DFT results

The (100) surface of Pb3CdS4 (space group Imm2) (6.1 Å film) was studied in optB88-vdW, where its calculated direct band gap equals 0.629 eV.

An arsenic-on-sulfur substitution (As_S) in ordered BeS0.5Se0.5 (space group P-4m2) (6.25% As-doped) was studied in hybrid DFT (HSE06), where its calculated largest energy gap near the Fermi level equals 2.052 eV, its calculated energy gap between occupied and unoccupied states equals 0.907 eV, its net spin magnetic moment per cell equals 1 μB and its max. atomic spin moment ms equals 0.282 μB.

Li substituting for Ga in Cr2GaC MAX phase (space group P63/mmc) (1 in 8) was studied in hybrid DFT (HSE06), where its mean density of states in a window of roughly ±0.4 eV centred on EF equals 0.353 states/eV per atom.

Within DFT (r2SCAN), LaY2InO (space group P4/mmm) is found to have an a-axis lattice constant of 4.825 angstrom and a lattice parameter c of 5.023 angstrom.

Within DFT (r2SCAN), a cadmium-on-scandium substitution (Cd_Sc) in ScBi2InO6 (space group R3) (14.3% Cd-doped) is found to have a net spin magnetic moment per cell of 0.976 μB and a max. atomic spin moment ms of 0.061 μB.

Within DFT (r2SCAN), a neutral vacant gallium site (Va_Ga) (4-fold site) in Ba2CuGa3Al4 (space group P-4m2) (30 atoms per supercell) is found to have an average outward relaxation of the first-neighbor shell around the defect of -0.188 angstrom and a displacement d_max of the most displaced host atom of 0.320 angstrom.

Sr2CaO3 (space group P-3m1) was studied in optB86b-vdW, where its conduction-band effective mass equals 0.53 m_0.

Within SCAN+rVV10, Sb substituting for Si in HfWSi (space group Pnma) (1 in 8) (remark: doubtful: it includes the strain energy of another functional's geometry) is found to have a substitutional energy of 2.05 eV.

Within DFT (LDA), a gold-on-silver substitution (Au_Ag) in TiAg2Al9 (space group P4/mmm) (sublattice concentration 1/8) is found to have a mean density of states in a window of roughly ±0.4 eV centred on EF of 0.406 states/eV per atom.

Within DFT (r2SCAN), a tungsten-on-hafnium substitution (W_Hf) in HfCoSi (space group Pnma) (sublattice concentration 1/8) is found to have a mean density of states in a window of roughly ±0.4 eV centred on EF of 0.577 states/eV per atom.

The neutral lanthanum self-interstitial (La_i) in Ca2LaAl9 (space group C2/m) (relative to the pure elements, supercell of 36 atoms) was studied in DFT (PBEsol), where its E_f equals 2.31 eV.

In experiments on undoped CuI (F-43m), the band gap is 2.95 eV. A bromine-on-iodine substitution (Br_I) in β-CuI (space group P-3m1) (sublattice concentration 1/18) was studied in DFT (LDA), where its calculated largest energy gap near the Fermi level equals 1.481 eV and its calculated energy gap between occupied and unoccupied states equals 1.481 eV.